DFT results

Formula; Symmetry; Case; Theory; Result; measured
monoclinic ordered ZnS0.6Se0.4; Cm; -; DFT-PBEsol; calculated band-gap energy 1.63 eV; -
rhombohedral B6Bi; R-3m; -; DFT-PBEsol; "elastic tensor component C13 42.21 GPa; elastic tensor component C33 301.3 GPa; elastic tensor component C44 118.3 GPa; Poisson's ratio (Voigt–Reuss–Hill average) 0.185; longitudinal wave velocity of the polycrystalline aggregate 7.196 km/s; transverse sound velocity v_t of the polycrystalline aggregate 4.474 km/s"; -
wurtzite-stannite copper cadmium germanium sulfide; -; uniaxially strained by +1.6% along [001]; DFT (r2SCAN); volume per atom 19.9 Å³ per atom; unstrained Cu2CdGeS4 (Pmn21): volume 19.85 Å³/atom (diffraction)
Au4Ga; I-42m; -; PET-OMat-S (machine-learned potential); volume per atom 19.3 Å³ per atom; -